First-principles data

compound	symmetry	case	theory	volume [Å³ per atom]	experiment
GaB2N2As	P3m1	-	DFT (LDA)	10.1	-
O3-ScNaO2	R-3m	(0001) plane strained biaxially by +1.5%	CHGNet 0.3.0 (machine-learned potential)	12.2	unstrained ScNaO2 (R-3m): volume 11.77 Å³/atom (diffraction)
GaAl2As3	I-4m2	-	SevenNet-l3i5 (machine-learned potential)	23.7	-
Nb2ZrCN2	I4/mmm	(110) plane strained biaxially by +1.5%	MACE-MPA-0 (machine-learned potential)	11.9	-